{"formula": "cubic perovskite potassium iron(II) fluoride", "lab value": "volume 13.98 Å³/atom (diffraction)", "xc": "DFT (PBE)", "remark": "not the ground state", "mean atomic volume [Å3/atom]": 14.4}